We ran GGA-PBEsol on the L10 NiFe (110) surface (film thickness 3.5 Å) and found that its workfunction is 4.75 eV.
We ran r2SCAN meta-GGA on the (10-10) surface of RuIr2NiAl4 (space group R-3m) (6.0 Å film) and found that its workfunction is 4.63 eV.
When the (110) surface of VCoSi (space group F-43m) (3.8 Å film) is calculated with r2SCAN meta-GGA, the workfunction is 4.40 eV.
When the (11-20) surface of Cu2SnBi (space group P-6m2) (4.2 Å film) is calculated with PBE+D3, the workfunction is 4.41 eV.
When the (100) surface of PtNiSi (space group I-4m2) (9.7 Å film) is calculated with PW91, the workfunction is 5.08 eV.
We ran GGA-PBE on the (110) surface of rock-salt ZrN (space group Fm-3m) (6.4 Å film) and found that its workfunction is 2.93 eV. When ZrN (Fm-3m) is measured, the work function is 3.9 eV.
When the HfSiSe (100) surface (space group No. 129) (film thickness 9.0 Å) is calculated with DFT-LDA, the workfunction is 4.83 eV.
We ran GGA-PBE on the (100) surface of PdSe2 (space group Pa-3) (12.4 Å film) and found that its workfunction is 4.93 eV. When PdSe2 (puckered pentagonal layered, Pbca) is measured, the work function is 4.88 eV (film, 20 layers, Kelvin probe force microscopy).
When the rock-salt SiC (001) surface (space group No. 225) (film thickness 8.1 Å) is calculated with GGA-PBE, the workfunction is 4.68 eV. In the lab, SiC (hexagonal (listed as wurtzite), P63mc) shows a work function of 4.4 eV.
When a (0001) film of intermetallic CoCu2 (film thickness ~13 Å, {111}-oriented with respect to the parent cubic axes) is calculated with GGA-PBE, the workfunction is 4.90 eV.
When the ω-Ti (0001) surface (film thickness 9.3 Å) is calculated with GGA-PBEsol, the workfunction is 3.41 eV. In the lab, Ti (hcp, P63/mmc) shows a work function of 4.45 eV ((0001) face).
We ran DFT-LDA on the (010) surface plane of TiMoP2 (titanium molybdenum phosphide) (space group No. 44) (film thickness 6.6 Å) and found that its workfunction is 4.63 eV.
We ran GGA-PBEsol on the intermetallic W2Mo (001) surface (space group No. 139) (film thickness 18.9 Å) and found that its workfunction is 4.21 eV.
When the (11-20) surface of CrMo3C2N2 (space group P-6m2) (5.6 Å film) is calculated with GGA-PBEsol (remark: doubtful), the workfunction is 4.19 eV.
When the intermetallic LiPd2Cu (110) surface (space group No. 225) (film thickness 4.2 Å) is calculated with DFT-LDA, the workfunction is 4.69 eV.
We ran r2SCAN meta-GGA on the intermetallic BaSn5 (11-20) surface (space group No. 191) (film thickness 10.7 Å) and found that its workfunction is 3.85 eV.
We ran GGA-PBE on the hcp Fe (0001) surface (film thickness 15.4 Å) (remark: doubtful) and found that its workfunction is 5.17 eV. As measured, Fe (α, Im-3m) has a work function of 4.5 eV (polycrystal, Richardson value with fitted prefactor, thermionic emission).
We ran WC on a Sb dopant on a Se site (3-fold site) in a sheet of Bi2Se3 (bismuth selenide) (doped with 4.76% antimony) (remark: doubtful) and found that its workfunction is 5.70 eV.
When a sheet of TiSSe (space group P3m1) (2 layers) is calculated with vdW-DF2 (remark: doubtful), the workfunction is 5.69 eV.
When a (111) film of Mg3Cd (about 8 Å thick) is calculated with DFT-LDA, the workfunction is 4.05 eV.
We ran r2SCAN meta-GGA on the intermetallic LaY (11-20) surface (space group No. 160) (film thickness 7.4 Å) and found that its workfunction is 2.81 eV.
When the intermetallic LaNiZn (10-10) surface (space group No. 189) (film thickness 18.5 Å) is calculated with GGA-PBE, the workfunction is 2.05 eV.
When the ordered W0.5Mo0.5Si2 (100) surface (space group No. 12) (film thickness 3.9 Å) is calculated with RPBE, the workfunction is 4.35 eV.
We ran GGA-PBEsol on the intermetallic CaIn (100) surface (space group No. 139) (film thickness 7.3 Å) and found that its workfunction is 3.92 eV.